DFT results

## In5Ga3Al2Sb10 [Pm]
PET-OMAD-S (machine-learned potential) results
average volume per atom: 31.6 A^3/atom

## KCo2In9 [P6/mmm]
MACE-MPA-0 (machine-learned potential) results
average volume per atom: 24.6 A^3/atom
experiment: volume = 23.63 Å³/atom (293 K, diffraction)

## InGa3AlP5 [R3m]
PET-OMAD-S (machine-learned potential) results
average volume per atom: 21.2 A^3/atom

## InAl2PAs2 [Cm]
SevenNet-0+D3(BJ) (machine-learned potential) results
average volume per atom: 23.5 A^3/atom